First-principles data

CsCl-type ruthenium monosilicide (Pm-3m) was studied in DFT (PBE) (remark: without LO-TO splitting), where its ω_max(Γ) equals 217 1/cm. Within r2SCAN meta-GGA, dhcp aluminum (P6_3/mmc) (remark: without LO-TO splitting) is found to have an ω_max(Γ) of 348 1/cm. Pb2SeTe (R-3m) (+1% biaxial strain in the (0001) plane) was studied in GFN1-xTB (tight binding) (remark: without LO-TO splitting), where its ω_max(Γ) equals 166 1/cm. Within SevenNet-0 (machine-learned potential), hafnium germanate (Cmmm) (remark: without LO-TO splitting) is found to have an ω_max(Γ) of 767 1/cm. Within DFT (PBEsol), InGaAlSb3 (Imm2) (+2% biaxial strain in the (100) plane, other dimensions held) (remark: without LO-TO splitting) is found to have an ω_max(Γ) of 302 1/cm. BaCaTi2O6 (R3m) was studied in SevenNet-l3i5+D3(BJ) (machine-learned potential) (remark: without LO-TO splitting), where its ω_max(Γ) equals 803 1/cm. In the lab, Pb0.5Sn0.5Te (alloy, cubic rocksalt, Fm-3m) shows a highest zone-centre phonon of 29.04 cm⁻¹ (5 K, inelastic neutron scattering). PbSnTe2 (R-3m) was studied in MACE-MPA-0 (machine-learned potential) (remark: without LO-TO splitting), where its ω_max(Γ) equals 106 1/cm. Mg2SSe (P3m1) was studied in PET-OMAD-S (machine-learned potential) (remark: without LO-TO splitting), where its ω_max(Γ) equals 324 1/cm. WCrB8 (C2/m) was studied in PET-OMat-S (machine-learned potential) (remark: without LO-TO splitting), where its ω_max(Γ) equals 856 1/cm. Within DFT (PBE), LiAg3Cl2Br2 (P4mm) (remark: without LO-TO splitting) is found to have an ω_max(Γ) of 264 1/cm. Within MACE-MPA-0 (machine-learned potential), Zr2Ni2ZnGe (Amm2) (remark: without LO-TO splitting) is found to have an ω_max(Γ) of 267 1/cm. Within MACE-MPA-0 (machine-learned potential), YSc2In2N5 (Imm2) (remark: without LO-TO splitting) is found to have an ω_max(Γ) of 560 1/cm. Within MACE-MPA-0 (machine-learned potential), In2GeSiO7 (Cm) (remark: without LO-TO splitting) is found to have an ω_max(Γ) of 1009 1/cm. Within PET-OMAD-S+D3(BJ) (machine-learned potential), silver copper sulfide (Cmcm) (remark: doubtful: it relaxed to a cell whose proportions differ from the given one's by over 8%; without LO-TO splitting) is found to have an ω_max(Γ) of 318 1/cm. Within MACE-MPA-0 (machine-learned potential), LiBaP (P-62m) (+2.4% biaxial strain in the (0001) plane) (remark: without LO-TO splitting) is found to have an ω_max(Γ) of 257 1/cm. MgZn5Se6 (Pmm2) was studied in DFT (PBEsol) (remark: without LO-TO splitting), where its ω_max(Γ) equals 302 1/cm. Co2GaAl (P4/mmm) (+2% uniaxial strain along [110]) was studied in PET-OMat-S (machine-learned potential) (remark: without LO-TO splitting), where its ω_max(Γ) equals 347 1/cm. A15 Cr3Ge was studied in DFT (PBEsol) (remark: without LO-TO splitting), where its ω_max(Γ) equals 330 1/cm. Cu2TeSe (P-6m2) was studied in DFT (PBE) (remark: without LO-TO splitting), where its ω_max(Γ) equals 170 1/cm. Within PET-OMAD-S (machine-learned potential), WMoO6 (Cmm2) (started as Cmm2 (form 1)) (remark: without LO-TO splitting) is found to have an ω_max(Γ) of 1010 1/cm. In the lab, Si3N4 (P31c) shows a highest zone-centre phonon of 1034 cm⁻¹ (powder, Raman spectroscopy at room temperature). Within DFT (PBEsol), alpha-Si3N4 (P31c) (remark: without LO-TO splitting) is found to have an ω_max(Γ) of 1014 1/cm. Measurements on unstrained GaN (F-43m) find a highest zone-centre phonon of 552 cm⁻¹. Within GFN1-xTB (tight binding), zinc-blende GaN (F-43m) (+1.6% uniaxial strain along [001]) (remark: without LO-TO splitting) is found to have an ω_max(Γ) of 406 1/cm. CsCl-type ScRu was studied in DFT-LDA (remark: without LO-TO splitting), where its ω_max(Γ) equals 226 1/cm. Within DFT (PBEsol), WO3 (Pm-3m) (+0.8% uniaxial strain along [001]) (remark: without LO-TO splitting) is found to have an ω_max(Γ) of 578 1/cm. Ti2TaAl5 (Pmm2) was studied in PET-OMAD-S (machine-learned potential) (remark: without LO-TO splitting), where its ω_max(Γ) equals 353 1/cm. Experiment gives unstrained SnO2 (rutile, P42/mnm) a highest zone-centre phonon of 776 cm⁻¹ (B2g Raman). rutile SnO2 (P42/mnm) (+0.75% shear strain between [100] and [001]) was studied in rigid-ion Morse (force field) (remark: without LO-TO splitting), where its ω_max(Γ) equals 857 1/cm. Within SevenNet-l3i5 (machine-learned potential), WAlCrN3 (R32) (remark: without LO-TO splitting) is found to have an ω_max(Γ) of 648 1/cm. Within MACE-MPA-0 (machine-learned potential), LiCu4BiO4 (C2) (remark: without LO-TO splitting) is found to have an ω_max(Γ) of 577 1/cm. scandium arsenate (I-4) was studied in r2SCAN meta-GGA (remark: without LO-TO splitting), where its ω_max(Γ) equals 974 1/cm. A sheet of MoTe2 (+0.8% uniaxial strain in its plane, at right angles to a shortest lattice vector) was studied in r2SCAN meta-GGA (remark: without LO-TO splitting), where its ω_max(Γ) equals 292 1/cm. Within DFT (PBEsol), zirconium mononitride (P6_3/mmc) (+3% biaxial strain in the (0001) plane, other dimensions held) (remark: without LO-TO splitting) is found to have an ω_max(Γ) of 609 1/cm. TaCu (Pm-3m) (started as P4/mmm) was studied in PET-OMat-S (machine-learned potential) (remark: without LO-TO splitting), where its ω_max(Γ) equals 155 1/cm.